HSE06 hybrid DFT gives Ag₃TaO₄ (P4₁22) a calculated direct gap E_g^dir of 2.50 eV and a calculated SOC-corrected band gap of 2.17 eV. HSE06 hybrid DFT gives SiAs₄Se₈ (F4̄3m) a calculated direct gap E_g^dir of 1.75 eV and a calculated SOC-corrected band gap of 0.98 eV. HSE06 hybrid DFT predicts that LuIn3O6 (R32) has a calculated direct gap E_g^dir of 3.04 eV and a calculated SOC-corrected band gap of 3.01 eV. HSE06 hybrid DFT gives RbGaPo₂ (C2/c) a calculated direct gap E_g^dir of 1.84 eV and a calculated SOC-corrected band gap of 1.04 eV. HSE06 hybrid DFT gives LiSrLaTeO6 (Pc) a calculated direct gap E_g^dir of 5.61 eV and a calculated SOC-corrected band gap of 5.48 eV. In experiments on In0.75Ga0.25As (alloy, F-43m), the band gap is 0.57 eV (12 K, band-to-band photoluminescence peak). In experiments on In3GaAs4 (alloy, F-43m), the band gap is 0.57 eV (13 K, photoluminescence). HSE06 hybrid DFT gives luzonite-type In₃GaAs₄ (P4̄3m) a calculated direct gap E_g^dir of 0.58 eV and a calculated SOC-corrected band gap of 0.46 eV. HSE06 hybrid DFT predicts that SrSc₂O₄ (Fd3̄m) has a calculated direct gap E_g^dir of 5.73 eV and a calculated SOC-corrected band gap of 5.31 eV. HSE06 hybrid DFT gives SnSi₉ (P2/c) a calculated direct gap E_g^dir of 0.94 eV and a calculated SOC-corrected band gap of 0.90 eV.